Simulation summary

crystal & symmetry & functional & result & experiment \\
\hline
WCl4 & P21/c & r2SCAN+rVV10 & net spin moment 0.00 Bohr magnetons per atom & - \\
Ce2Be10C7 & I4/mmm & GGA-PBE & mass per unit volume 4.70 g/cm3; energy relative to competing phases 30 meV atom⁻¹; atomisation energy per atom 5.52 eV/atom; total density of states (TDOS) at E$_{F}$ 0.18 per eV per atom & - \\
L21 SnTiCo$_{2}$ & - & GGA-PBE & average volume per atom 14.1 Å³ per atom & volume 13.91 Å³/atom (diffraction) \\
orthorhombic Ta$_{2}$LaO$_{6}$ & Cmmm, orthorhombic & r²SCAN & formation energy -3.29 eV/atom & - \\